DFT results

| compound | symmetry | system | theory | remark | ω_max(Γ) [cm-1] | measured |
|---|---|---|---|---|---|---|
| InAlSb2 | P-4m2 | +0.5% uniaxial strain along [100] | PBE+D3(BJ) | without LO-TO splitting | 312 | - |
| ordered AlSb0.8As0.2 | R3m | - | SevenNet-l3i5 (machine-learned potential) | without LO-TO splitting | 317 | - |
| Ta2Nb2ZrWN6 | P-6 | - | PET-OMat-S (machine-learned potential) | without LO-TO splitting | 650 | - |
| ZnCdTe2 | P-4m2 | +3.6% biaxial strain in the (001) plane | PET-OMat-S (machine-learned potential) | without LO-TO splitting | 152 | - |
| In3Cu3VTi | P4mm | - | SevenNet-0 (machine-learned potential) | doubtful: it relaxed to a cell whose proportions differ from the given one's by over 8%; without LO-TO splitting | 236 | - |
| CaF2-type Al2Pt | - | - | DFT-PBE | without LO-TO splitting | 286 | - |
| Se | P3121 | (0001) biaxial strain, ε = -1.5% | r2SCAN+rVV10 | without LO-TO splitting | 225 | unstrained Se (trigonal, P3121): highest zone-centre phonon = 29.5 meV (A1 mode, Raman) |
| Al8CoNiIr2 | C222 | - | MACE-MPA-0 (machine-learned potential) | without LO-TO splitting | 357 | - |
| zinc-blende GaN | F-43m | - | DFT-PBE | without LO-TO splitting | 556 | highest zone-centre phonon = 552 cm⁻¹ |
| Ti3Al | P63/mmc | -0.75% biaxial strain in the (0001) plane | DFT-r2SCAN | without LO-TO splitting | 328 | - |
| ZrGeO4 | P21/m | - | SevenNet-l3i5 (machine-learned potential) | without LO-TO splitting | 831 | ZrGeO4 (I41/a): highest zone-centre phonon = 802 cm⁻¹ (powder, Raman spectroscopy) |
| InGaPAs | Pmm2 | - | DFT (LDA) | without LO-TO splitting | 334 | - |
| SnSi2C3 | P3m1 | - | DFT-PBE | without LO-TO splitting | 855 | - |
| ZrSSe | - | sheet, +2% biaxial strain in its plane | PET-OMat-S (machine-learned potential) | without LO-TO splitting | 297 | - |
| SnPd2Li | Fm-3m | - | DFT-PBEsol | without LO-TO splitting | 360 | - |
| MnP-type NiSi | Pnma | (001) biaxial strain, ε = +3% | PET-OMat-S (machine-learned potential) | without LO-TO splitting | 389 | NiSi (Pnma): highest zone-centre phonon = 398 cm⁻¹ (film, Raman scattering at room temperature) |